Computed values

B2 RhGa | DFT (r2SCAN) | atomic volume 13.6 Å^3/atom [expt.: volume = 13.55 Å³/atom (diffraction)]
Cd4P2I3 (space group Pbca) | HSE06, corrected for spin-orbit coupling | formation enthalpy -0.43 eV/atom